Band gap, by material and method

LaPb3 (Pm-3m). Calculations give 0.00 eV with PBEsol, 0.00 eV with PBE, 0.00 eV with r2SCAN, 0.00 eV with LDA and 0.00 eV with PBE+SOC. Experiment gives 0 eV (Cu3Au type, a metal, no gap).

6H-ZnS. Calculations give 2.08 eV with LDA, 2.73 eV with r2SCAN, 2.04 eV with PBE, 2.11 eV with PBEsol and 3.34 eV with HSE06. In the lab it is 3.84 eV (6H).

TiSe2 (P-3m1). Calculations give 0.00 eV with PBE. In the lab it is 0.08 eV (1T, normal state (1x1x1), 300 K, ARPES), 0.08 eV (1T, normal (undistorted) phase, single crystal, ARPES), 0.07 eV and 0.07 eV (1T, normal state (1x1x1), 300 K, earlier equilibrium experiments).

Li2CO3 (C2/c). Calculations give 4.88 eV with PBE, 5.55 eV with r2SCAN+D3(BJ) and 6.94 eV with HSE06. Experiment gives 7.5 eV (optical gap, roughly, between 7.1 and 7.6 eV by the onset's assumed shape, at 295 K, by reflection electron energy loss spectroscopy).

La(SO4)(OH) (P21/c). Calculations give 7.26 eV with HSE06 and 5.34 eV with r2SCAN. Experiment gives 5.18 eV (optical gap, powder, direct-gap Tauc exponent, UV-vis absorption).

Cr3Ir (Pm-3n). Calculations give 0.00 eV with HSE06, 0.00 eV with PBE, 0.00 eV with revTPSS, 0.00 eV with r2SCAN and 0.00 eV with PBEsol. Measurements give 0 eV (a metal, no gap).

HfCuGe2 (P4/nmm). Calculations give 0.00 eV with PBEsol, 0.00 eV with r2SCAN, 0.00 eV with r2SCAN+SOC, 0.00 eV with HSE06 and 0.00 eV with LDA. Measurements give 0 eV (a metal, no gap).

BaCr2As2 (I4/mmm). Calculations give 0.00 eV with r2SCAN+rVV10, 0.00 eV with PBEsol, 0.00 eV with r2SCAN, 0.00 eV with LDA and 0.00 eV with PBE. In the lab it is 0 eV (ThCr2Si2 type tetragonal, metallic, no gap).

Ba2Cr4GeSe10 (P-1). Calculations give 1.34 eV with HSE06 and 0.85 eV with r2SCAN+rVV10. Experiment gives 0.64 eV (triclinic).

D019 MgCd3. Calculations give 0.00 eV with r2SCAN+rVV10, 0.00 eV with LDA, 0.00 eV with r2SCAN, 0.00 eV with PBE and 0.00 eV with PBEsol. Measurements give 0 eV (DO_19, a metal, no gap).

hexagonal TaB2. Calculations give 0.00 eV with revTPSS, 0.00 eV with revPBE, 0.00 eV with PBEsol, 0.00 eV with PBE and 0.00 eV with HSE06. Experiment gives 0 eV (metallic, no gap).

MnTa4S8 (P63/mmc). Calculations give 0.00 eV with PBE, 0.00 eV with r2SCAN+rVV10, 0.00 eV with HSE06 and 0.00 eV with r2SCAN. Experiment gives 0 eV (metallic, no gap).